crystal & symmetry & system & method & result & expt. \\
\hline
chalcopyrite CuGaTe2 & I-42d & +3% uniaxial strain along [100] & TASK & reciprocal of the direction-averaged inverse hole effective mass 0.219 m0 & CuGaTe2 (I-42d): hole mass 0.65 m_e (powder, doped, 300 K, density-of-states mass from measured Seebeck and Hall data) \\
InMnGaBr$_{6}$ (indium manganese gallium bromide) & P312 & - & LDA & longitudinal wave velocity of the polycrystalline aggregate 2.792 km/s; transverse elastic wave velocity in the polycrystal 1.386 km/s; elastic Debye temperature θ$_{D}$ 151.3 K & - \\